compound  space group  system  functional  remark  result  experiment
Ag4MgTi  No. 65  -  DFT (LDA)  -  calculated bandgap 0.00 eV  -
Mn3Nb2Ru3TaTi3  No. 35  -  DFT (LDA)  doubtful: it includes the strain energy of another functional's geometry  formation energy -0.42 eV per atom  -
O4PbSr2  No. 11  -  MACE-MPA-0 (machine-learned potential)  -  softest optical mode frequency at q = 0 (negative if unstable) -78.67 1/cm  -
S3SeTiZr  No. 8  -  optPBE-vdW  -  calculated bandgap 0.25 eV  -
NScSnZr  No. 187  -  SevenNet-0 (machine-learned potential)  -  formation energy -1.21 eV per atom  -
Al3Ga4P3Sb4  No. 160  -  SevenNet-l3i5 (machine-learned potential)  -  bulk modulus B_0 54 GPa  -
Ag3Al  No. 187  -  DFT (r2SCAN)  -  electronic DOS in a window of about ±0.2 eV centered on the Fermi energy 0.207 states/eV per atom; Fermi velocity averaged over the Fermi surface 10.88 10⁵ m/s; Voigt–Reuss–Hill shear modulus 37.18 GPa; Hill-averaged Young's modulus 99.86 GPa; elastic stiffness c11 154.1 GPa; elastic stiffness c12 80.53 GPa  -
C2SiTi  No. 156  -  DFT (r2SCAN)  -  formation energy -0.26 eV per atom  -
Al2As4In5P3  No. 160  +2.25% shear, axes [1-100] and [0001]  hybrid DFT (HSE06)  -  softest optical mode frequency at q = 0 (negative if unstable) 29.77 1/cm  -
Hg2Mg2Se3Te  No. 156  -1% (0001) biaxial strain  SevenNet-l3i5+D3(BJ) (machine-learned potential)  without LO-TO splitting  top zone-centre optical mode 298 1/cm  -
CaCo2Zr  No. 123  -  HSE12s  -  electronic DOS in a window of about ±0.2 eV centered on the Fermi energy 0.583 states/eV per atom; spin polarization near the Fermi level -1.15 %; maximum local spin moment 1.873 μB  -
AsCaRu  No. 187  -  SevenNet-l3i5 (machine-learned potential)  -  formation energy -0.52 eV per atom  -
KMgP  No. 129  -  evGW0@PBEsol  -  calculated bandgap 2.77 eV  -
Ta2TiW3  No. 38  -  hybrid DFT (HSE06)  doubtful: it includes the strain energy of another functional's geometry  formation energy -0.02 eV per atom  -
C4GeHf2Ti  No. 156  -  DFT (r2SCAN)  -  crystal density 7.644 g/cm3; mean NN distance 2.060 Å; lattice parameter a 3.456 Å; unit-cell edge length c 11.04 Å; mean distance between the germanium site and the 4 closest atoms 2.077 Å  -
CsRbLi2Hg2Se4  Cmm2  -  DFT (r2SCAN)  doubtful  hole effective mass (harmonic mean over directions) 1.363 m_0  -
tetragonal S2Si  No. 122  -0.8% (110) biaxial strain  DFT (PBEsol)  -  volume 21.5 Å3/atom  unstrained S2Si (I-42d): volume 21.34 Å³/atom (diffraction)
I4ORbTa  No. 5  -  DFT (LDA)  doubtful  calculated bandgap 0.69 eV  -
CdAl4As4S  R3m  +1.5% biaxial strain in the (0001) plane  PET-MAD-S 1.6 (machine-learned potential)  -  volume 23.8 Å3/atom  -
O3Sc2  No. 148  -  DD-r²SCANH+SOC  -  calculated bandgap 6.94 eV  O3Sc2 (Ia-3): band gap 6.0 eV (approximate)
Hf3PtS3Se5  No. 156  +2% (0001) biaxial strain  r²SCAN+rVV10  -  softest optical mode frequency at q = 0 (negative if unstable) 16.30 1/cm  -
In2Pt2Sn  No. 164  -  GAM  -  volume 21.6 Å3/atom  -
Ta3NbPt  Cm  -  DFT (LDA)  doubtful: it includes the strain energy of another functional's geometry  mixing energy relative to Ta4Pt and Nb4Pt in the I4/m structure -1.771 meV atom⁻¹  -
BeCd2S8Zn5  No. 160  -  DFT (r2SCAN)  -  hole effective mass (harmonic mean over directions) 0.578 m_0  -
cubic BAs  F-43m  at 12 GPa  r²SCAN+D4  -  static ε_r 9.2  -
AsBaBi  No. 11  -  HISS  -  volume 33.6 Å3/atom  -
As2LaP  No. 6  -  DFT (r2SCAN)  -  lattice parameter a 4.236 Å; cell parameter along the b axis 4.034 Å; unit-cell edge length c 5.923 Å; crystal density 5.583 g/cm3; mean NN distance 2.528 Å; ∠(a, c) of the conventional cell 110.0 degrees  -
Al2MoRh3  No. 123  -  hybrid DFT (HSE06)  -  elastic stiffness c33 399.4 GPa; elastic stiffness c44 163.1 GPa; Poisson's ratio (Voigt–Reuss–Hill average) 0.254; polycrystalline longitudinal elastic wave velocity v_l 6.848 km s⁻¹; polycrystalline shear wave velocity 3.933 km s⁻¹; Θ_D (elastic) 546.9 K  -
BiBr3  No. 12  +1% biaxial (001) strain at constant perpendicular cell length  rVV10  -  calculated bandgap 2.44 eV  -
ZnB2GeO6  R-3  -  SevenNet-0 (machine-learned potential)  without LO-TO splitting  top zone-centre optical mode 1196 1/cm  -
Br3ClGe2Y4  No. 8  -  r²SCAN+D3(BJ)  -  volume 28.3 Å3/atom  -
F8HfZr3  No. 160  -  r²SCAN+D3(BJ)  -  softest optical mode frequency at q = 0 (negative if unstable) 138.6 1/cm  -